First-principles data

yttrium orthotantalate in Cmc21, No. 36 / optPBE-vdW / Debye temperature from elastic constants: 439.7 K
CN in Pnnm / hybrid DFT (HSE06) / Debye temperature from elastic constants: 1815 K
Rb2TlAuH6 in Fm-3m / DFT (r2SCAN) / Debye temperature from elastic constants: 238.9 K
IrPd in I41/amd, on the lattice of IrNi / DFT-PBEsol / Debye temperature from elastic constants: 488.9 K
orthorhombic perovskite magnesium metatitanate in Pnma, No. 62 / DFT (r2SCAN) / Debye temperature from elastic constants: 828.5 K [experimental value: MgTiO3 (R-3): Debye temperature 687 K (from elastic constants, from the density and sound velocities measured by Liebermann)]
Nb2PdTe4 in C2/m / DFT-PBEsol / Debye temperature from elastic constants: 230.7 K
Pb3HgSSe3 in Cm, No. 8 / hybrid DFT (HSE06) / Debye temperature from elastic constants: 152.0 K
BAl2N2As in P3m1, No. 156 / DFT-PBEsol / Debye temperature from elastic constants: 759.2 K